First-principles data

HfZrO4 (space group P-4m2) by MACE-MPA-0 (machine-learned potential) → volume 12 Å³ per atom
WTe<sub>2</sub>, nanosheet, -1.5% biaxial strain in its plane by GGA-PBE → work function 4.3 eV
Cs2RbI3 (space group I4/mmm), +3% uniaxial strain along [001], other dimensions held by GGA-PBEsol → calculated band gap 3.8 eV
GaAs by r²SCAN → bulk modulus 72 GPa [experiment: bulk modulus 75.3 GPa (zincblende)]
InGaO3 (space group R3c) by MACE-MPA-0 (machine-learned potential) → volume 11 Å³ per atom [experiment: InGaO3 (P63/mmc): volume 11.42 Å³/atom (diffraction)]
NaHg<sub>3</sub> (space group Pm-3m) by GGA-PBEsol → calculated band gap 0.0 eV
Cd (space group R-3m) by optB88-vdW → elastic Debye temperature 123.5 K [experiment: Cd (P63/mmc): Debye temperature 209 K (low-temperature value)]
bcc Sr by r²SCAN → volume 56 Å³ per atom [experiment: Sr (Fm-3m): volume 56.32 Å³/atom (diffraction)]